compound	space group	case	functional	remark	result	measured
YSc2InN4	I4/mmm	-	DFT (PBE)	-	calculated bandgap energy 0.7 eV	-
Mn$_{6}$SnGeC$_{2}$	P4/mmm	-	MACE-MPA-0 (machine-learned potential)	-	average volume per atom 12 Å³ per atom	-
InGaAsBi	R3m	on the lattice of InGaAsSb	PET-OMAD-S (machine-learned potential)	-	bulk modulus K 58 GPa	-
ordered Al$_{0.5}$Ga$_{0.5}$N	P3m1	-	hybrid DFT (HSE06)	-	calculated bandgap energy 4.0 eV	-
Pb4SnSe5	I4/mmm	-	DFT (PBEsol)	-	average volume per atom 28 Å³ per atom	-
AgLiTcCl$_{6}$	R3	-	optB88-vdW	-	density of states within about 0.2 eV of the Fermi energy 1.191 states/eV per atom	-
half-Heusler NbCoSb	-	(001) in-plane biaxial strain of +2.4%, no out-of-plane cell relaxation	DFT (LDA)	-	mean Fermi speed 1.988 10⁵ m/s; strain-induced change in total energy 24.41 meV atom⁻¹; mean in-plane stress (negative in compression) 9.014 GPa	-
chalcopyrite copper indium disulfide	I$\bar{4}$2d	-	MS2	doubtful: the gap is so narrow that the bands may be crossed or inverted	calculated minimum direct energy gap 0.082 eV	band gap 1.53 eV (chalcopyrite)
α-tungsten silicide	-	-	DFT (PBE)	-	E$_{form}$ -0.3 eV atom⁻¹	formation enthalpy -91.8 kJ/mol
LaAl$_{2}$ScO$_{6}$	P3m1	-	MACE-MPA-0 (machine-learned potential)	-	lowest optical phonon frequency at Γ (imaginary shown as negative) -107.0 1/cm	-
Nb2TiTaO8	Cm	-	DFT (LDA)	-	density of states within about 0.4 eV of the Fermi energy 0.234 states/eV per atom	-
Ba$_{2}$FeVO$_{6}$	Pmm2	-	DFT (r2SCAN)	doubtful: it includes the strain energy of another functional's geometry	E$_{form}$ -2.6 eV atom⁻¹	-
wurtzite SiGe	P63mc	-	revPBE	-	calculated bandgap energy 0.4 eV	Si0.5Ge0.5 (alloy, amorphous): optical gap 1.43 eV (film, hydrogenated a-Si,Ge:H, about 50 at.% Ge, magnetron sputtered, Tauc plot)
cubic BaTiO3	Pm-3m	+1.5% uniaxial strain along [110], other dimensions held	vdW-DF-C09	-	strain-induced change in total energy 3.058 meV atom⁻¹; axial stress under uniaxial loading (tensile positive) 5.026 GPa	-
Hf$_{4}$Zr$_{3}$Mn	Pmm2	-	BLYP	doubtful: it includes the strain energy of another functional's geometry	E$_{form}$ 0.1 eV atom⁻¹	-
Li$_{3}$OCl (lithium oxide chloride)	Pm$\bar{3}$m	-	PBE+D3	-	average volume per atom 11 Å³ per atom	-
In$_{2}$Al$_{4}$NSb$_{5}$	P3m1	at 3 GPa	DFT (PBEsol)	-	calculated bandgap energy 0.0 eV	-
Bi$_{2}$O$_{3}$ (bismuth trioxide)	P$\bar{3}$m1	-	DFT (r2SCAN)	-	harmonic mean of the directional hole effective masses 1.021 mₑ	-
cubic cadmium(II) sulfide	F$\bar{4}$3m	-	DFT (PBEsol)	-	average volume per atom 25 Å³ per atom	volume 24.81 Å³/atom (diffraction)
ScBP2	P-3m1	+1.5% uniaxial strain along [0001]	PBE+D3(BJ)	-	calculated bandgap energy 0.0 eV	-
InGaSSe	P$\bar{6}$m2	-3% axial strain in the [0001] direction	GW (G₀W₀@PBE)	-	calculated bandgap energy 1.1 eV	-
Sn2GeTe3	P-3m1	-	HSE06@PBE	-	calculated bandgap energy 0.4 eV	-
TiTaCoAl	Pmmm	+3.38% shear deformation between [001] and [100]	DFT (PBE)	-	density of states within about 0.2 eV of the Fermi energy 1.040 states/eV per atom; mean Fermi speed 3.372 10⁵ m/s; strain-induced change in total energy 2.761 meV atom⁻¹; shearing stress 1.747 GPa	-
Al$_{5}$BN$_{6}$	P3m1	-	DFT (PBEsol)	-	calculated minimum direct energy gap 4.139 eV	-